Simulation summary

compound  space group  system  theory  remark  result  experimental value
Hf3ZrO8  Cmmm  -  GGA-PBEsol  without LO-TO splitting  highest phonon wavenumber at q = 0 (without LO–TO splitting) 696 cm^-1  -
rhombohedral AuAg₂PdIn  No. 160  biaxial ε_∥ = -1.2%, (0001) plane  r²SCAN  -  D(E) averaged from about 0.2 eV below to about 0.2 eV above E_F 0.290 states/eV per atom; elastic strain energy 1.495 meV per atom; mean in-plane stress σ_∥ (positive = tensile) -1.220 GPa  -
orthorhombic Co₃Ni₂Si₁₀  No. 71  uniaxially strained by +2.4% along [100]  GGA-PBE  -  d_max from Ni to its first coordination shell 2.377 Å; mean transverse strain ε_trans -0.641 %  -
monoclinic Mg₄TiSnO₈  No. 10  -  GGA-PBEsol  doubtful  hole effective mass m_h* harmonically averaged over directions 1.192 m0  -
MnSbS2Br  C2/m  spins ferromagnetic  HSE  -  net spin moment 1.00 μB per atom  -
tetragonal Ba₂BiTaO₆  No. 123  external pressure of 8 GPa  TPSS  -  atomic volume 15.1 Å³ per atom  -
rhombohedral InAlP₂  No. 160  external pressure of 8 GPa  HSE06@PBE  -  calculated direct gap E_g,dir 2.965 eV  Al0.5In0.5P (alloy, F-43m): smallest direct gap 2.69 eV (film, 5 K)
pyrophanite (manganese metatitanate)  -  -  revTPSS  -  highest spin moment of any atom 4.379 μB  ordered moment 4.55 μB (trigonal, for Mn, 4.2 K)